First-principles data

defect chalcopyrite Al2HgS4
functional: r²SCAN
volume per atom: 23 Å³ per atom
expt.: volume = 22.07 Å³/atom (diffraction)